First-principles data

Compound & Space group & Case & Method & Remark & Result & lab value \\
\hline
Ir2VZn & P4/mmm & +2% biaxial strain in the (001) plane, other dimensions held & AM05 & - & density of states within about 0.2 eV of the Fermi level 0.776 states/eV per atom; mean Fermi velocity 4.821 10⁵ m/s; energy relative to the unstrained cell 17.68 meV/atom; mean in-plane stress, positive in tension 10.24 GPa & - \\
ordered Ga0.6Al0.4As0.2Sb0.8 & R3m & -2.4% uniaxial strain along [0001], other dimensions held & PET-MAD-S 1.6 (machine-learned potential) & - & energy relative to the unstrained cell 5.636 meV/atom; uniaxial stress, positive in tension -2.697 GPa & - \\
At2Br3Cl3Cs3I & Cm & - & DFT (PBEsol) & doubtful & hole mass (harmonic mean over directions) 1.232 m_e & - \\
AgB2CuS4 & I-4 & - & DFT (r2SCAN) & - & hole mass (harmonic mean over directions) 0.853 m_e; highest zone-centre vibration of the computed cell 646.0 cm⁻¹; energy of mixing from CuBS2 and AgBS2 in the I-42d structure 35.03 meV/atom & - \\
Pb3S2Se & C2/c & -2.4% biaxial strain in the (001) plane, other dimensions held & DFT (r2SCAN) & - & mean distance to the nearest neighbour 2.942 Å; shortest distance from S to its first shell of neighbours 2.915 Å; longest distance from S to its first shell of neighbours 2.987 Å & - \\
Hf3Nb5Ru4 & I4/mmm & - & MACE-MPA-0 (machine-learned potential) & - & transverse speed of sound in a polycrystal 2.280 km/s; elastic Debye temperature 295.5 K & - \\
InNiSb & F-43m & - & DFT (r2SCAN) & - & density of states within about 0.2 eV of the Fermi level 0.338 states/eV per atom; mean Fermi velocity 7.575 10⁵ m/s; Drude plasma energy (mean over directions) 5.084 eV; resistivity times mean free path, ρλ (mean over directions) 14.98 10⁻¹⁶ Ω m² & - \\
InSbSn & P3m1 & - & SevenNet-l3i5 (machine-learned potential) & - & shear modulus (Hill average) 10.58 GPa; Young's modulus (Hill average) 28.33 GPa; elastic constant C11 45.32 GPa; elastic constant C12 20.39 GPa; elastic constant C13 24.81 GPa; elastic constant C33 34.97 GPa & - \\
ordered Ta1.5Nb0.5C & Pm & - & DFT (PBEsol) & - & volume 13.7 Å³/atom & - \\
rhombohedral lanthanum gallate & R-3c & +3.6% biaxial strain in the (0001) plane, other dimensions held & HSE12s & - & calculated smallest direct gap 4.918 eV & unstrained LaGaO3 (Pnma): band gap = 4.4 eV \\
ZrRuTe & F-43m & - & DFT (LDA) & - & bulk modulus 164 GPa & - \\
GaKS3SeSn & P1 & - & DFT (r2SCAN) & - & volume 28.9 Å³/atom & - \\
GaH2K & Cmcm & - & SG4 & - & mean electron effective mass 0.13 m_e & - \\
B3In2N5 & I-4m2 & at 2 GPa & DFT (r2SCAN) & - & lattice constant a 2.841 Å; lattice constant c 22.28 Å; density 6.133 g/cm³; mean distance to the nearest neighbour 1.769 Å; mean distance from the In site to its 4 nearest neighbours 2.083 Å & - \\
AsNi5Si & P4/mmm & +1% uniaxial strain along [001] & SCAN+rVV10 & - & density of states within about 0.2 eV of the Fermi level 0.498 states/eV per atom & - \\
As2O2Se2Sr2Te & C2/m & - & DFT (r2SCAN) & - & volume 23.9 Å³/atom & - \\